Simulation summary

Q: What does HSEsol give for wurtzite AlN in P63mc (-2.4% biaxial strain in the (10-10) plane)?
A: The calculated E$_{gap}$ is 5.50 eV.
Experimentally, unstrained AlN (wurtzite, P63mc) has a band gap of 6.28 eV (300 K).

Q: What does PBE give for Ca1 O6 Sn1 Sr1 Zr1 in No. 216?
A: The volume is 14.0 A^3/atom.

Task: estimate the r2SCAN+rVV10 result for alpha-SnS in No. 62.
Answer: arithmetic mean of the Voigt and Reuss shear moduli 21.69 GPa and VRH-averaged elastic modulus E 53.25 GPa
In the lab, it shows a shear modulus of 23.11 GPa (polycrystal, 97% dense, ultrasonic speeds) and a Young's modulus of 39.6 GPa (ultrasonic pulse echo).

Task: estimate the PET-OMAD-S+D3(BJ) (machine-learned potential) result for BeS in P63/mmc.
Answer: formation energy per atom -0.78 eV/atom
In experiments on BeS (F-43m), the formation enthalpy is -233 kJ/mol, or -1.21 eV/atom (298 K, thermochemical tables).

Q: What does PBE give for Pd in No. 225?
A: The bulk modulus B$_0$ is 170 GPa.
Measurements on Pd (Fm-3m) find a bulk modulus of 180.8 GPa (300 K).

Q: What does HSE06@PBE give for ordered Na$_{0.5}$Li$_{2.5}$P in No. 156 (-2% biaxial strain in the (0001) plane)?
A: The calculated E$_{gap}$ is 1.49 eV.

Task: estimate the r2SCAN result for Hf1 N3 Ta2 in No. 164.
Answer: formation energy per atom -1.32 eV/atom

Task: estimate the PBE result for Nb1 O2 in No. 141.
Answer: volume 12.0 A^3/atom
Experiment gives Nb1 O2 (I41/a) a volume of 11.71 Å³/atom (diffraction).

Task: estimate the PBEsol result for Ir1 Ni3 Si2 in No. 164 (remark: doubtful: it includes the strain energy of another functional's geometry).
Answer: formation energy per atom -0.55 eV/atom

Task: estimate the PBE result for Cl3 Cs1 Sc1 in No. 194.
Answer: volume 30.4 A^3/atom
Experiment gives it a volume of 28.28 Å³/atom (diffraction).

Task: estimate the PET-OMAD-S (machine-learned potential) result for Ir1 Mo1 O9 W1 in No. 99 (at 3 GPa).
Answer: volume 13.3 A^3/atom

Q: What does PBE give for Si3Ge5 in Pm?
A: The calculated E$_{gap}$ is 0.25 eV.

Q: What does r2SCAN give for Mo3ReS8 in P-6m2?
A: The average DOS within approximately ±0.4 eV of the Fermi level is 0.256 states/eV per atom.

Q: What does SevenNet-l3i5+D3(BJ) (machine-learned potential) give for Hf2N2O in P2/c?
A: The formation energy per atom is -2.28 eV/atom.

Q: What does GFN1-xTB (tight binding) give for Al2 Ga1 In4 P7 in No. 160?
A: The min. optical phonon freq. at Γ (imag. as negative) is 29.88 1/cm.

Q: What does PBE give for Al2 As3 Ga3 Sb2 in No. 119 (at 3 GPa) (remark: without LO-TO splitting)?
A: The highest optical phonon frequency at Γ is 366 1/cm.

Q: What does PBE give for As1 Te1 in No. 225 (+2.4% uniaxial strain along [111], other dimensions held) (remark: doubtful)?
A: The average DOS within approximately ±0.2 eV of the Fermi level is 0.592 states/eV per atom and the mean Fermi velocity ⟨v$_F$⟩ is 14.02 10⁵ m/s.

Task: estimate the PBEsol result for Al1 Cu2 In1 O4 in No. 164 (on the lattice of Cu2GaAlO4).
Answer: ε$_∞$ (isotropic average) 5.849

Task: estimate the PBE result for wurtzite BAs in No. 186 (+2% biaxial strain in the (0001) plane) (remark: without LO-TO splitting).
Answer: highest optical phonon frequency at Γ 673 1/cm
Measurements on unstrained BAs (zinc blende, F-43m) find a highest zone-centre phonon of 698 cm⁻¹ (single crystal, 294 K, Raman spectroscopy).

Q: What does r2SCAN give for CsTlF3 in Fm-3m?
A: The unit-cell parameter a is 9.568 Å, the density is 5.980 g/cm3 and the average nearest-neighbor distance ⟨d$_{NN}$⟩ is 2.462 Å.
When CsTlF3 (Fm-3m) is measured, a = 9.545 Å (synchrotron powder XRD).

Q: What does PET-OMAD-S (machine-learned potential) give for ordered AlAs$_{0.75}$Sb$_{0.25}$ in No. 160 (-1% biaxial strain in the (0001) plane)?
A: The volume is 24.0 A^3/atom.

Q: What does GFN1-xTB (tight binding) give for rutile TiO$_2$ (-1.5% biaxial strain in the (001) plane)?
A: The elastic strain energy is 3.372 meV per atom and the ⟨σ$_∥$⟩ (tension positive) is -3.990 GPa.

Task: estimate the r2SCAN result for Al5 B2 N7 in No. 160 (on the lattice of Ga5B2N7).
Answer: average nearest-neighbor distance ⟨d$_{NN}$⟩ 1.784 Å and average nearest-neighbor distance at the 4-coordinate Al site 1.897 Å

Q: What does rSCAN give for La2 N2 S2 Zr1 in No. 187?
A: The calculated lowest direct bandgap is 0.641 eV.

Task: estimate the GW (G₀W₀@PBE) result for alpha-GaN (+0.5% biaxial strain in the (0001) plane).
Answer: calculated E$_{gap}$ 3.06 eV
In experiments on unstrained GaN (2H, P63mc), the band gap is 3.4 eV.

Task: estimate the PET-MAD-S 1.6 (machine-learned potential) result for ZrTaNbN3 in C2/c.
Answer: formation energy per atom -1.39 eV/atom

Q: What does r2SCAN give for N3 Nb1 Ti2 in No. 47?
A: The average DOS within approximately ±0.4 eV of the Fermi level is 0.427 states/eV per atom.

Task: estimate the PBEsol result for Mo2Ru3Ag3 in Amm2 (+3.6% shear strain between [001] and [010]).
Answer: average nearest-neighbor distance ⟨d$_{NN}$⟩ 2.616 Å, minimum first-shell coordination distance d$_{min}$ of Ru 2.491 Å and longest Ru–neighbour distance in the first coordination sphere 3.193 Å

Q: What does r2SCAN give for Cd1 Ge1 Li2 in No. 187?
A: The volume is 18.7 A^3/atom.

Q: What does PW91 give for Ag1 Cl2 K1 in No. 164?
A: The formation energy per atom is -1.33 eV/atom.

Q: What does PBE give for RbNaH2O2 in Pm?
A: The minimum first-shell coordination distance d$_{min}$ of Rb is 2.963 Å.

Task: estimate the PBEsol result for NaLiSiH6 in F-43m.
Answer: directionally averaged hole effective mass (harmonic mean) 0.652 mₑ